Computed values

B5P3AsSb in #160
functional: hybrid DFT (HSE06)
calculated electronic band gap: 0.79 eV

K2AgSbO4 in #82, (001) plane strained biaxially by +2%, remaining dimensions unchanged
functional: hybrid DFT (HSE06)
calculated electronic band gap: 2.57 eV

cubic pyrochlore calcium pyrotantalate, -4.5% axial strain in the [111] direction
functional: r2SCAN+SOC
calculated electronic band gap: 2.65 eV

LaRh2AsP in #107
functional: DFT-PBEsol
calculated electronic band gap: 0.00 eV

LiLa2CuO2S2 in P-4m2
functional: HISS
calculated electronic band gap: 3.81 eV

tetragonal hafnium oxide, +1.8% [001]/[110] shear strain
functional: hybrid DFT (HSE06)
calculated electronic band gap: 6.35 eV
measured: unstrained HfO2 (P21/c): band gap 5.9 eV

lutetium silver sulfide (LuAgS2) in #5
functional: hybrid DFT (HSE06)
calculated electronic band gap: 2.29 eV

ordered Sr2Si0.5Ge0.5O4 in #22
functional: AK13
calculated electronic band gap: 6.15 eV